First-principles data

tetragonal AgI in #129; vdW-DF; volume 36.1 Å³ per atom; vs experimental value: AgI (P6mm): volume = 34.45 Å³/atom (diffraction)
monoclinic TiPtSi$_2$ in #11, +2.25% equibiaxial strain in (001); DFT (PBE); volume 16.2 Å³ per atom
rhombohedral Pd$_4$Se$_3$S$_5$ in #146, +1.6% equibiaxial strain in (0001); PET-OMAD-S (machine-learned potential); volume 18.0 Å³ per atom
tetragonal NiTi in #123; MEAM (force field); volume 13.5 Å³ per atom; vs experimental value: NiTi (P21/m): volume = 13.69 Å³/atom (diffraction)
L12 MgAg$_3$ in #221; DFT (PBEsol); volume 17.0 Å³ per atom; vs experimental value: volume = 17.34 Å³/atom (diffraction)
Sc2In2AlN5 in C2/m, +1.5% uniaxial strain along [010]; DFT (PBEsol); volume 11.3 Å³ per atom
TiSi in F-43m; DFT (PBEsol); volume 23.4 Å³ per atom
cubic Mo$_6$PtAl in #200; SevenNet-0 (machine-learned potential); volume 15.6 Å³ per atom
In3Al2As2Sb3 in Imm2, -3% uniaxial strain along [001]; DFT (PBE); volume 30.8 Å³ per atom
trigonal AuCu$_5$Sn$_6$ in #164, +1.5% strain applied along the [0001] axis; AM05; volume 19.3 Å³ per atom
TiSiC2 in P63mc; DFT (PBEsol); volume 11.6 Å³ per atom
rhombohedral SbYS$_3$ in #161, at a pressure of 0.5 GPa; DFT (PBEsol); volume 24.8 Å³ per atom
purple gold (Al$_2$Au); DFT (PBEsol); volume 18.0 Å³ per atom; vs experimental value: volume = 18.00 Å³/atom (diffraction)
monoclinic Si$_5$GeN$_8$ in #6, +0.75% equibiaxial strain in (001); SevenNet-l3i5+D3(BJ) (machine-learned potential); volume 10.8 Å³ per atom
tetragonal Zn$_4$SSe$_2$Te in #82, +2.25% strain applied along the [100] axis; DFT (PBE); volume 24.2 Å³ per atom
hexagonal La$_2$BiFeO$_6$ in #187; MACE-MPA-0 (machine-learned potential); volume 16.4 Å³ per atom
rock-salt PbSe in #225, -2% equibiaxial strain in (111); PET-OMAD-S (machine-learned potential); volume 28.0 Å³ per atom; vs experimental value: unstrained PbSe (Fm-3m): volume = 28.67 Å³/atom (298 K, diffraction)
monoclinic Cd$_3$ZnSSe$_3$ in #8; PET-OMAD-S (machine-learned potential); volume 25.7 Å³ per atom
tetragonal RuNiSi$_2$ in #123, at a pressure of 1.5 GPa; DFT (PBE); volume 11.9 Å³ per atom
trigonal MoReSn$_2$S$_8$ in #156, -1.5% equibiaxial strain in (0001); PBE+D3(BJ); volume 19.1 Å³ per atom
cubic La$_4$ZnAs$_4$O in #215, -3% equibiaxial strain in (001); DFT (PBEsol); volume 23.6 Å³ per atom
tetragonal Pb$_3$Zr$_2$O$_7$ in #139; DFT (PBEsol); volume 14.9 Å³ per atom
In3Cu5O4 in C2, +2% biaxial strain in the (001) plane; DFT (PBEsol); volume 16.2 Å³ per atom
monoclinic NiPtAg$_6$Cu$_8$ in #6; PET-OMAD-S (machine-learned potential); volume 13.6 Å³ per atom
monoclinic HfGeO$_4$ in #13; DFT (PBEsol); volume 12.1 Å³ per atom; vs experimental value: HfGeO4 (I41/a): volume = 10.34 Å³/atom (diffraction)
trigonal ScInGa$_2$O$_6$ in #164; DFT (PBE); volume 11.8 Å³ per atom
trigonal MgPb$_3$Zn$_2$Te$_6$ in #156; PET-OMat-S (machine-learned potential); volume 38.3 Å³ per atom
simple cubic Sn; PET-MAD-S 1.6 (machine-learned potential); volume 28.6 Å³ per atom; vs experimental value: Sn (I41/amd): volume = 27.06 Å³/atom (298 K, diffraction)
MnCoPt2Ni4 in Pmm2; DFT (PBE); volume 12.5 Å³ per atom
tetragonal LaFePtSi$_2$ in #119; RPBE; volume 17.6 Å³ per atom
trigonal Ca$_4$Nb$_2$O$_9$ in #164; DFT (r2SCAN); volume 14.1 Å³ per atom
orthorhombic PtNiAl$_2$ in #31, -3% strain applied along the [010] axis; DFT (PBE); volume 13.9 Å³ per atom